DFT results

Compound, Symmetry, System, Method, Remark, Work function Φ [eV], measured
(100) tetragonal Ta₃TiC₄ surface, I4/mmm, film 8.8 angstroms in thickness, r2SCAN meta-GGA, -, 3.49, -
FrCrSe2, R3m, "(11-20) surface, 7.7 Å film", GGA-PBEsol, -, 2.15, -
(10-10) trigonal SrPt₂CuSi₂ surface, P-3m1, film 3.6 angstroms in thickness, r2SCAN+SOC, -, 4.36, -
Pd5AgSn3, P63/mcm, "(10-10) surface, 13.7 Å film", r2SCAN meta-GGA, -, 4.70, -
Zr₂PdNi₂, -, "(100) film, thickness ≈ 10 Å, indices referred to the ordered cell, Au substituted for the outermost Ni", HSE06 hybrid DFT, -, 3.67, -
(110) tetragonal BaSr₃Zn₂ surface, P4mm, film 11.1 angstroms in thickness, HISS, -, 2.66, -
Pd₂In₃, -, "(100) film, thickness ≈ 11 Å, Mg substituted for the outermost In", r2SCAN meta-GGA, -, 3.72, -
(100) tetragonal NbSiSb surface, P4/nmm, film 7.3 angstroms in thickness, TASK, -, 3.93, -
Mg4IrPdIn2, P-6m2, "(11-20) surface, 6.9 Å film", HSE06 hybrid DFT, -, 4.10, -
(110) orthorhombic Sc₃CuO surface, Cmcm, film 6.3 angstroms in thickness, r2SCAN meta-GGA, -, 2.98, -
AA-stacked graphite (C), -, "sheet, 2-layer-thick film", r2SCAN+rVV10, doubtful, 4.30, "C (graphene monolayer, P63/mmc): work function 4.65 eV (monolayer, ultraviolet photoemission spectroscopy)"
RuFeIrSi, F-43m, "(110) surface, 4.2 Å film", HSE06 hybrid DFT, -, 4.77, -
TaNb₂W₂Mo, -, "(100) film, thickness ≈ 10 Å, indices referred to the ordered cell, Al substituted for the outermost Mo", GGA-PBEsol, -, 3.86, -
(010) orthorhombic Mg₅VRh₆ surface, Cmmm, film 12.9 angstroms in thickness, vdW-DF-C09, -, 3.73, -
Co, Fm-3m, "(111) surface, 14.0 Å film", r2SCAN meta-GGA, -, 5.13, "Co (fcc, Fm-3m): work function 5 eV"
(0001) hexagonal MgPd₃Au₃ surface, P6₃/m, film 9.3 angstroms in thickness, WC, -, 5.00, -